DFT results

RuPbTeO6 (space group P312), under an applied pressure of 10 GPa
functional: HSE
largest on-site spin moment: 1.274 μB

CuZrHf (space group P4/mmm)
functional: r²SCAN
Drude plasma energy ħω_p averaged over directions: 3.364 eV
unscreened plasma energy in the basal plane: 3.604 eV
ħω_p,c: 2.823 eV
ρ0λ averaged over transport directions: 19.61 10⁻¹⁶ Ω m²
basal-plane ρλ: 16.50 10⁻¹⁶ Ω m²
ρλ along the c-axis: 31.44 10⁻¹⁶ Ω m²

palmierite-type barium orthovanadate, uniaxially strained by +1.5% along [1-100]
functional: r²SCAN
a-axis length: 5.847 angstrom
cell length c: 21.28 angstrom
mass density: 5.127 g cm⁻³
average distance from each atom to its closest neighbor: 1.928 angstrom
min. Ba–1NN distance: 2.608 angstrom
distance from barium to the furthest atom in its first coordination sphere: 2.990 angstrom
expt.: unstrained Ba3V2O8 (hexagonal, R-3m): density = 5.14 g/cm³ (298 K); unstrained Ba3V2O8 (R-3m): a = 5.791, c = 21.321 Å (diffraction)

ordered Ta0.75Nb1.25Mo (space group I4/mmm)
functional: BEEF-vdW
E_form: -0.10 eV atom⁻¹

Be6S5O (space group P31m), +1.6% biaxial strain in (0001), no Poisson relaxation
functional: HSE
calculated bandgap: 4.55 eV

VTeSe (space group P2/m)
functional: PBEsol+SOC
DOS within ~0.4 eV of EF: 0.801 states/eV per atom
largest on-site spin moment: 1.139 μB
magnitude of the largest atomic orbital magnetic moment: 0.007 μB

Al3As2Sb (space group P6_3mc)
functional: LDA
V/N: 24.7 Å3/atom

CuAu-ordered GaAs0.5P0.5 (space group P-4m2)
functional: HSE
calculated bandgap: 1.91 eV
expt.: GaAs0.5P0.5 (alloy, F-43m): band gap = 2.05 eV

SnAlSc (space group Cmcm)
functional: HSE
calculated bandgap: 0.00 eV

Fe4MgCaO6 (space group C2/m)
functional: LDA
DOS within ~0.4 eV of EF: 0.538 states/eV per atom
spin polarization near the Fermi level: -88.77 %
largest on-site spin moment: 3.376 μB

In4AlP5 (space group R3m), on the lattice of In4AlAs5
functional: LAK
calculated bandgap: 1.25 eV
expt.: Al0.2In0.8P (P63mc): band gap = 1.8 eV (nanostructure, 300 K, broad cathodoluminescence peak assigned to the shell)

SnPdS2 (space group R-3m), in the unit cell of PdSnSe2
functional: HSE
DOS within ~0.2 eV of EF: 0.627 states/eV per atom
avg. Fermi velocity vF: 5.961 10⁵ m/s

SnPdPtMg (space group F-43m)
functional: HSE
E_form: -0.83 eV atom⁻¹

Zr2AuCu (space group P4/mmm)
functional: HSE
remark: doubtful
DOS within ~0.2 eV of EF: 0.867 states/eV per atom

Li4RaSb2 (space group R-3m)
functional: r²SCAN
calculated Eg (direct): 1.396 eV

LuCo2Ge2 (space group Fmmm)
functional: GGA-PBEsol
DOS within ~0.4 eV of EF: 0.650 states/eV per atom

TiV4W (space group F-43m), +2% biaxial strain in the (001) plane
functional: HSEsol
remark: doubtful: the cells may differ in a second way, such as a distortion that only some of them made, so their differences needn't come from the stated change
DOS within ~0.2 eV of EF: 0.607 states/eV per atom
strain energy per atom: -1.792 meV/atom
⟨σ∥⟩ (tension positive): 2.804 GPa

Mg6In2O (space group P4/mmm)
functional: HSE
remark: without LO-TO splitting
highest optical phonon frequency at Γ: 358 cm⁻¹

IrLaGe (space group P-6m2)
functional: HSE
calculated bandgap: 0.00 eV
expt.: IrLaGe (tI12 (LaPtSi), I41md): band gap = 0 eV (a metal, no gap)

MgRbP (space group P4/nmm)
functional: M05
calculated bandgap: 3.19 eV

Ti2CAs (space group R-3m)
functional: GGA-PBEsol
V/N: 13.1 Å3/atom

MoTa5 (space group Cmmm)
functional: AM05
DOS within ~0.4 eV of EF: 1.128 states/eV per atom

ordered In0.6Ga0.4As (space group R3m)
functional: GGA-PBEsol
remark: without LO-TO splitting
highest optical phonon frequency at Γ: 254 cm⁻¹
expt.: In0.6Ga0.4As (alloy, F-43m): highest zone-centre phonon = 255 cm⁻¹ (far-infrared reflectivity)

MoTiSe2Te2 (space group P-6m2)
functional: r2SCAN+rVV10
incompressibility: 37 GPa

hafnon (hafnium silicate)
functional: MS1
E_form: -3.30 eV atom⁻¹
expt.: formation enthalpy = -2050 kJ/mol (powder, 298 K, drop solution calorimetry)

SnPbTe2 (space group R3m), uniaxially strained by -1.2% along [1-100]
functional: HSE
a-axis length: 4.411 angstrom
cell length c: 24.61 angstrom
mass density: 6.924 g cm⁻³
average distance from each atom to its closest neighbor: 3.047 angstrom
min. Te–1NN distance: 3.013 angstrom
distance from tellurium to the furthest atom in its first coordination sphere: 3.392 angstrom

SnS2 (tin disulfide) (space group Pbcn)
functional: HISS+SOC
calculated Eg (direct): 0.399 eV
expt.: SnS2 (P-3m1): smallest direct gap = 2.88 eV (optical measurement)

AgHfSc (space group P2_1/m)
functional: HSEsol
V/N: 20.4 Å3/atom

AlCu (space group P6/mmm), -2.4% uniaxial strain along [1-100]
functional: SevenNet-0 (machine-learned potential)
minimum optical phonon frequency ω_min at the Γ point (imaginary modes negative): -98.76 cm⁻¹

Al4BAs3Sb2 (space group R3m)
functional: GGA-PBEsol
modulus of rigidity (Hill average): 31.62 GPa
Young's modulus E in the Hill approximation: 81.78 GPa
elastic stiffness constant C11: 102.9 GPa
elastic stiffness constant C12: 46.21 GPa
elastic stiffness constant C13: 37.81 GPa
elastic stiffness constant C33: 147.7 GPa

Na2BeI3Br (space group Cm)
functional: r²SCAN
incompressibility: 10 GPa

HfSi5C6 (space group R3), +3% biaxial strain in the (0001) plane, other dimensions held
functional: r²SCAN
strain energy per atom: 32.93 meV/atom
⟨σ∥⟩ (tension positive): 14.80 GPa